DFT results

We ran vdW-DF2 on neutral V_{Ag} (site 3 of 3) in YAg9Bi2 [P-1, no. 2] (supercell size: 36 atoms) and found that its density of states within about 0.4 eV of the Fermi energy is 0.421 states/eV per atom. We ran hybrid DFT (HSE06) on Pb4TeSO10 [Cm, no. 8] and found that its calculated electronic band gap is 2.86 eV. When Mn substituting for Al (site 2 of 3) in Ga4Al3N7 [Cm] (11.1% Mn) is calculated with TM, the net magnetic moment of the simulation cell (spin only) is 4.002 Bohr magnetons and the highest spin moment of any atom is 3.452 Bohr magnetons. When Nb2S5 [C2/c] is calculated with DFT (r2SCAN), the mean Nb–neighbor distance (6 nearest neighbors) is 2.529 angstrom. We ran HSEsol on CrFeCo2(100) surface [I-4m2, no. 119] (3.5 Å thick) (remark: doubtful) and found that its vacuum work function is 4.24 eV. We ran DFT (LDA) on the (110) surface of MoPt [Pmma] (4.6 Å film) (remark: doubtful: it includes the strain energy of another functional's geometry) and found that its γ_surf is 3.01 J/m^2. When TaIr8(110) surface [I4/mmm, no. 139] (11.6 Å thick) is calculated with SevenNet-l3i5 (machine-learned potential), the γ_surf is 2.41 J/m^2. When Sb_{Si} in chalcopyrite MgSiAs2 (1 in every 16 substituted) is calculated with PET-OMAD-S+D3(BJ) (machine-learned potential), the substitution energy E_sub is 1.00 eV. We ran PBEsol+DMFT on a thin (0001)-oriented layer of Ni2AgIn2 (around 10 Å in thickness, indices relative to the ordered structure's axes) and found that its largest long-lived d-shell local moment in the paramagnetic state is 0.072 Bohr magnetons, its largest unscreened (instantaneous) d-shell local moment is 0.958 Bohr magnetons and its mass enhancement m*/m is 1.261. When MoP [P3m1, no. 156] is calculated with r²SCAN+D3(BJ)-ATM, the density of states within about 0.4 eV of the Fermi energy is 0.386 states/eV per atom. When K2PdS2(100) surface [Immm, no. 71] (7.2 Å thick) is calculated with DFT (r2SCAN), the mean nearest-neighbour (NN) spacing is 2.595 angstrom, the film thickness (nucleus to nucleus) is 5.972 angstrom and the separation of the closest pair of atoms is 2.118 angstrom. When Cs2NbSBr5 [I4mm] is calculated with SCAN0, the calculated largest energy gap near the Fermi level is 3.358 eV and the calculated HOMO-LUMO energy gap ΔEHL is 3.358 eV. When neutral V_{Pd} in ScPtPd2 [P4/mmm, no. 123] (32-atom supercell, referenced to the pure elements) is calculated with DFT (r2SCAN), the defect formation enthalpy ΔHf is 1.72 eV. We ran DFT (r2SCAN) on neutral V_{B} (3-fold site) in HfNb2B4 [Immm, no. 71] (35-atom supercell, referenced to the pure elements) and found that its defect formation enthalpy ΔHf is 2.76 eV. When neutral Zr_{Ge} in Zr2Cu2GeSiSb2 [P-4m2, no. 115] (supercell size: 32 atoms) is calculated with DFT-PBEsol, the density of states within about 0.4 eV of the Fermi energy is 0.387 states/eV per atom. We ran SCAN+rVV10 on Ba2Sr2PbGeS8 [Pm, no. 6] (remark: doubtful) and found that its CBM effective mass is 0.67 m0. When 4H-PbI2 [P63mc] is calculated with hybrid DFT (HSE06), the calculated largest energy gap near the Fermi level is 2.985 eV and the calculated HOMO-LUMO energy gap ΔEHL is 2.985 eV. Measurements on PbI2 (P63mc) find a band gap of 2.44 eV (nanostructure, 27 nm, band-edge photoluminescence peak wavelength). When Ca2VIr3 [P63/mmc, no. 194] is calculated with r²SCAN+SOC, the density of states within about 0.4 eV of the Fermi energy is 0.730 states/eV per atom. When Si_{Ge} in CaRh6Ge3Sb [P-6m2, no. 187] (1 in every 9 substituted) is calculated with BEEF-vdW (remark: doubtful: it includes the strain energy of another functional's geometry), the substitution energy E_sub is -0.48 eV. We ran hybrid DFT (HSE06) on Se_{Cl} in TlSnCl3 [R3c, no. 161] (1 in every 18 substituted) and found that its calculated largest energy gap near the Fermi level is 1.417 eV and its calculated HOMO-LUMO energy gap ΔEHL is 0.000 eV. We ran r²SCAN+SOC on the (100) surface of Zr2ZnIn [I4/mmm] (6.5 Å film) and found that its calculated electronic band gap is 0.00 eV. We ran N12 on CaRhSn2 [P21/m, no. 11] and found that its density of states within about 0.4 eV of the Fermi energy is 0.420 states/eV per atom. When MoCuAl4 [P4/mmm] is calculated with HISS, the density of states within about 0.4 eV of the Fermi energy is 0.386 states/eV per atom. When Sn substituting for Ga (site 2 of 3) in Ga2AlSb3 [Pmm2] (1 in 8) is calculated with DFT-PBEsol (remark: doubtful), the substitution energy E_sub is 0.75 eV. We ran hybrid DFT (HSE06) on a thin (100)-oriented layer of V3Rh7 (around 13 Å thick, {110} surface in the parent cubic setting, substitutional Pt on the outermost Rh sites) and found that its vacuum work function is 4.39 eV. We ran BLYP on neutral F_{i} in In2AlSb3 [Pmmn, no. 59] (supercell size: 24 atoms) and found that its density of states within about 0.4 eV of the Fermi energy is 0.371 states/eV per atom. We ran r²SCAN+SOC on Ag_{Au} in Sr3Pt7Au2 [C2/m, no. 12] (1 in every 6 substituted) (remark: doubtful: it includes the strain energy of another functional's geometry) and found that its substitution energy E_sub is 0.25 eV. When Se_{Sb} (next to 1 Al and 3 Ga) in Ga5Al3As6Sb2 [Pm, no. 6] (1 in every 4 substituted) is calculated with DFT-PBEsol (remark: doubtful), the substitution energy E_sub is -0.28 eV. We ran DSH on neutral V_{P} in SiP [P-3m1, no. 164] (supercell size: 36 atoms) (remark: doubtful) and found that its net magnetic moment of the simulation cell (spin only) is 0.250 Bohr magnetons and its highest spin moment of any atom is 0.012 Bohr magnetons. When ScHf2N3(11-20) surface [P-3m1, no. 164] (9.5 Å thick) is calculated with r²SCAN+SOC (remark: doubtful: it includes the strain energy of another functional's geometry), the γ_surf is 3.00 J/m^2. When Y2IrSi2(100) surface [P4/mbm, no. 127] (9.7 Å thick) is calculated with hybrid DFT (HSE06) (remark: doubtful: it includes the strain energy of another functional's geometry), the γ_surf is 1.66 J/m^2. We ran MS-PBEl on Fe2Ni3Al3 [Amm2, no. 38] and found that its density of states within about 0.4 eV of the Fermi energy is 0.555 states/eV per atom, its DOS spin polarization near EF is -21.78 % and its highest spin moment of any atom is 2.637 Bohr magnetons.